First-principles data

## Hf3S4Se2 (P-3m1), P-3m1 order with 33% unlike pairs
PBE+D3(BJ) results
volume: 22.4 Å³/atom

## LiAu7O4 (C2/m)
DFT-PBEsol results
formation energy: -0.14 eV/atom

## GaInPSb (R3m, No. 160)
MACE-MPA-0 (machine-learned potential) results
remark: without LO-TO splitting
highest zone-center phonon: 318 cm-1

## BaTiS3 (Pm-3m, No. 221)
DFT (LDA) results
volume: 21.0 Å³/atom
measured: BaTiS3 (P63/mmc): volume = 22.92 Å³/atom (diffraction)

## ZnSiN2 (P3m1, No. 156)
PET-OMat-S (machine-learned potential) results
volume: 10.8 Å³/atom

## NiCuAl2 (P4/mmm, No. 123), biaxially strained by +1.5% in the (001) plane
DFT-PBE results
lattice constant a: 2.972 Å
lattice constant c: 5.801 Å
density: 5.711 g/cm³
mean distance to the nearest neighbour: 2.536 Å
shortest distance from Al to its first shell of neighbours: 2.518 Å
longest distance from Al to its first shell of neighbours: 3.027 Å

## MoTiTe4 (P4/mmm), -1.5% biaxial strain in the (001) plane
SevenNet-0 (machine-learned potential) results
volume: 25.3 Å³/atom

## PtSn4 (Ccce, No. 68), +2% equibiaxial strain in (001), other strain components zero
revPBE results
density of states within about 0.2 eV of the Fermi level: 0.398 states/eV per atom
energy relative to the unstrained cell: 8.457 meV/atom
mean in-plane stress, positive in tension: 2.228 GPa